GFN1-xTB (tight binding) run on anatase titanium dioxide, under uniaxial strain of -1.2% in the [001] direction (remark: without LO-TO splitting) finished: ω_max(Γ) = 532 cm⁻¹ [measured: unstrained TiO2 (anatase, I41/amd): highest zone-centre phonon 639 cm⁻¹ (powder, Raman)]
DFT-PBEsol run on Ag2 Au3 In3 Pd4 (space group P-3m1, trigonal) finished: calculated bandgap = 0.00 eV
DFT-PBEsol run on platinum silicide (space group F-43m, cubic) finished: mean atomic volume = 19.4 A^3/atom [measured: PtSi (Pnma): volume 14.79 Å³/atom (diffraction)]
rev-vdW-DF2 run on Mg1 O4 Sn1 Zn2 (space group Cm, monoclinic), under uniaxial strain of +1.5% in the [001] direction finished: hole effective mass (harmonic mean over directions) = 1.357 m_0, energy relative to the unstrained structure = 0.513 meV atom⁻¹, σ (uniaxial, tension positive) = 1.077 GPa
DFT-r2SCAN run on zinc-blende NbN (space group F-43m) finished: mean atomic volume = 13.4 A^3/atom [measured: NbN (Fm-3m): volume 10.52 Å³/atom (diffraction)]
DFT-PBE run on Mg1 O3 Zn2 (space group Imm2, orthorhombic), under uniaxial strain of +1% in the [010] direction finished: conduction-band effective mass = 0.22 m_0
DFT-PBE run on δ′-LiAl3 (space group Pm-3m), +0.75% uniaxial strain along [111] finished: density of states within about 0.2 eV of the Fermi energy = 0.315 states/eV per atom, ⟨v_F⟩ = 11.92 10⁵ m/s
DFT-PBEsol run on S2 Se2 Sn5 Te1 (space group Imm2, orthorhombic) finished: lattice constant a = 4.190 angstrom, b-axis lattice constant = 5.962 angstrom, lattice parameter c = 20.99 angstrom, D_calc = 5.974 g cm⁻³, avg. NN distance r_NN = 2.899 angstrom, minimum first-shell coordination distance d_min of Sn = 2.852 angstrom
PET-OMat-S (machine-learned potential) run on CrPt2CoO4 (space group P-1) finished: bulk modulus B_0 = 195 GPa
PET-OMat-S+D3(BJ) (machine-learned potential) run on manganese sulfide (space group Cmc2_1, orthorhombic), under uniaxial strain of +0.75% in the [100] direction finished: mean atomic volume = 21.6 A^3/atom [measured: unstrained MnS (F-43m): volume 21.95 Å³/atom (diffraction)]
DFT-PBE run on Cr4 Mg1 S8 (space group R3m, rhombohedral) finished: near-E_F spin polarization = 88.97 %, largest local magnetic moment (spin contribution) = 2.799 μ_B
DFT-r2SCAN run on KScTi2O6 (space group Amm2) finished: hole effective mass (harmonic mean over directions) = 1.602 m_0
HSE03 run on Ag2 O4 Pb1 Ti1 (space group P-3m1, trigonal), at a pressure of 4 GPa finished: largest local magnetic moment (spin contribution) = 0.598 μ_B
DFT-r2SCAN run on B20 osmium monosilicide finished: lowest optical phonon frequency at Γ (imaginary shown as negative) = 123.7 cm⁻¹
DFT-PBEsol run on Fe3 Mn3 Sn2 (space group P-6m2, hexagonal) finished: total magnetic moment per atom = 1.38 μ_B/atom
PBE+D3 run on Cu2 Ge1 Te4 Zn1 (space group I-42m, tetragonal) finished: polycrystalline shear modulus in the Voigt-Reuss-Hill approximation = 21.92 GPa, E_Hill = 58.85 GPa, C11 = 81.56 GPa, C12 = 53.26 GPa, C13 = 52.49 GPa, C33 = 80.10 GPa
DFT (LDA) run on Cd3 Te4 Zn1 (space group P-43m, cubic), under uniaxial strain of -2.4% in the [110] direction finished: D_calc = 6.065 g cm⁻³, avg. NN distance r_NN = 2.670 angstrom, minimum first-shell coordination distance d_min of Zn = 2.608 angstrom, longest Zn bond length in the first coordination shell = 2.620 angstrom, average Poisson strain = 0.793 %
PET-OMat-S (machine-learned potential) run on NbWSi4 (space group Amm2), +1.5% biaxial strain in the (010) plane finished: mean atomic volume = 14.7 A^3/atom
DFT-PBE run on GaAlNBi (space group Pmm2) finished: density of states within about 0.2 eV of the Fermi energy = 0.402 states/eV per atom
DFT-r2SCAN run on sodium lutetium sulfide (space group R-3m, rhombohedral), strained +3.6% in shear between [1-100] and [11-20] finished: calculated lowest direct band-gap energy E_dir = 3.515 eV
DFT-PBEsol run on Fe2 Ni2 O1 (space group Cmmm, orthorhombic) finished: mean atomic volume = 10.6 A^3/atom
PET-MAD-S 1.6 (machine-learned potential) run on Cd4 La1 Sr1 (space group F-43m, cubic) finished: mean atomic volume = 26.3 A^3/atom
vdW-DF-C09 run on aluminum nitride (space group P-6m2, hexagonal) finished: lowest optical phonon frequency at Γ (imaginary shown as negative) = -323.8 cm⁻¹
PET-OMat-S (machine-learned potential) run on Mo1 Nb1 O8 V2 (space group Cmmm, orthorhombic), (100) plane strained biaxially by -1% (remark: doubtful: it relaxed to a cell whose proportions differ from the given one's by over 8%) finished: mean atomic volume = 11.3 A^3/atom
DFT (LDA) run on Ga1 Sn3 (space group Fm-3m, cubic) finished: mean atomic volume = 23.9 A^3/atom
HSE03 run on GaAs (space group F-43m), on the lattice of GaP finished: calculated lowest direct band-gap energy E_dir = 2.282 eV [measured: unstrained GaAs (sphalerite, F-43m): band gap 1.43 eV (at Γ)]
DFT-PBEsol run on Pt4 S7 Te1 (space group R3m, rhombohedral) finished: mean atomic volume = 21.4 A^3/atom
PET-OMAD-S (machine-learned potential) run on Ag1 Au1 Cd4 Li2 (space group R3m, rhombohedral) finished: C44 = 17.35 GPa, VRH Poisson's ratio = 0.382, aggregate compressional wave velocity V_P = 3.059 km s⁻¹, shear sound speed (polycrystalline) = 1.338 km s⁻¹, elastic-constant Debye temperature T_D = 172.8 K
DFT-r2SCAN run on Ba3P (space group P63/mcm), at 2 GPa finished: lattice constant a = 7.539 angstrom, lattice parameter c = 7.812 angstrom, D_calc = 3.825 g cm⁻³, avg. NN distance r_NN = 3.085 angstrom, minimum first-shell coordination distance d_min of Ba = 3.085 angstrom, longest Ba bond length in the first coordination shell = 3.085 angstrom
rev-vdW-DF2 run on Cd3 Ga2 Pt3 (space group Pmm2, orthorhombic), under uniaxial strain of +1.6% in the [001] direction finished: density of states within about 0.2 eV of the Fermi energy = 0.334 states/eV per atom
MACE-MPA-0+D3(BJ) (machine-learned potential) run on Al2 Se1 Te1 (space group R3m, rhombohedral) finished: lowest optical phonon frequency at Γ (imaginary shown as negative) = 59.13 cm⁻¹
PET-MAD-S 1.6 (machine-learned potential) run on simple cubic silicon, at a pressure of 10 GPa finished: mean atomic volume = 14.5 A^3/atom [measured: Si (Fd-3m) at ambient pressure: volume 20.02 Å³/atom (298 K, diffraction)]